Task: estimate the r²SCAN result for HfNb2C [Cmmm].
Answer: magnetization M 0.0 μB per atom

Task: estimate the HSE06 result for HgZn2Se3 [#9].
Answer: calculated bandgap 1.4 eV

Q: What does HSE06 give for CuAl3P2Se2 [#115] (temperature: 300, grain: 1)?
A: The κL along c at room temperature (HSE06, phonon BTE) is 4.27 W m-1 K-1.

Task: estimate the r²SCAN result for MnP-type MoAs [Pnma].
Answer: electrical resistivity due to phonon scattering at room temperature in the direction of highest conductivity (r²SCAN plus any spin-orbit coupling correction) 46.58 uOhm cm

Task: estimate the r2SCAN+rVV10 result for LiSb2Te4 [R-3m].
Answer: intraband plasma frequency for a-axis polarisation 3.35 eV, plasma frequency along the b axis 3.35 eV, plasma frequency for light polarized along c 2.27 eV and largest principal value of the plasma frequency tensor 3.35 eV

Q: What does HSE06 give for LiTa3O8 [#15]?
A: The calculated min. direct gap is 5.08 eV and the calculated band gap with SOC is 4.96 eV.

Task: estimate the r2SCAN+rVV10 result for Nb3B2 [P4/mbm].
Answer: modulus of elasticity in shear 181 GPa and tensile modulus 437 GPa

Q: What does r2SCAN+rVV10 give for BiSbTe3 [P2/m]?
A: The modulus of elasticity in shear is 19 GPa and the tensile modulus is 47 GPa.

Task: estimate the r2SCAN+U result for NiGeO2 [#1] (remark: without LO-TO splitting).
Answer: highest Γ-point phonon frequency 763 1/cm

Q: What does rev-vdW-DF2 give for NOBr [#14]?
A: The ρ is 2.98 g cm⁻³ and the E_compound − E_competing phases is 169 meV atom⁻¹.

Task: estimate the r2SCAN with the gap of HSE06, with independent particles result for MgSb2O6 [P42/mnm].
Answer: largest principal refractive index in the long-wavelength limit 1.94 and single-oscillator energy E0 10.2 eV

Task: estimate the r2SCAN+DMFT at 600 K with a fixed double counting result for Nd2Fe12P7 [#174].
Answer: resistivity change with the assumed scattering rate scaled by 0.1 16 % and electronic thermal conductivity κe in the paramagnetic state at 600 K from DMFT 5.7 W m-1 K-1

Q: What does r²SCAN give for CdIn2GeN4 [#121]?
A: The formation energy is -0.1 eV/atom.

Task: estimate the r2SCAN, with independent particles result for Ba2NiO4 [#139].
Answer: film k at 193 nm 0.64, index of refraction of the film at 193 nm 1.86 and thickness giving an optical density (OD) of 3 at a wavelength of 193 nm 164 nm

Experiment gives CuMnVO4 (Cmcm) a volume of 11.67 Å³/atom (293 K, diffraction).
Task: estimate the self-consistent phonons (a learned potential corrected by r2SCAN+U, on DFT's structure as the potential relaxed it when warm) result for CuMnVO4 [Cmcm] (temperature: 300).
Answer: lowest static phonon frequency in the supercell at room temperature (SCPH, potential corrected to r2SCAN+U) 40 1/cm, SCPH static frequency of the lowest cell-doubling mode at room temperature with a machine-learned potential corrected to r2SCAN+U 47 1/cm, static SCPH frequency of the lowest zone-centre optic mode at room temperature using an r2SCAN+U-corrected machine-learned potential 51 1/cm, lattice anharmonicity σ with thermal and zero-point fluctuations at room temperature (SCPH, potential corrected to r2SCAN+U) 0.26, volume V at room temperature (SCPH, r2SCAN+U-corrected MLIP) 11.77 Å³/atom and vibrational free energy F_vib at room temperature from SCPH with an r2SCAN+U-corrected potential 28.3 meV atom⁻¹

Q: What does strained cells' stresses (r2SCAN) give for Sr2La2O5 [#64]?
A: The longitudinal (P-wave) modulus fed into AMSET is 172 GPa.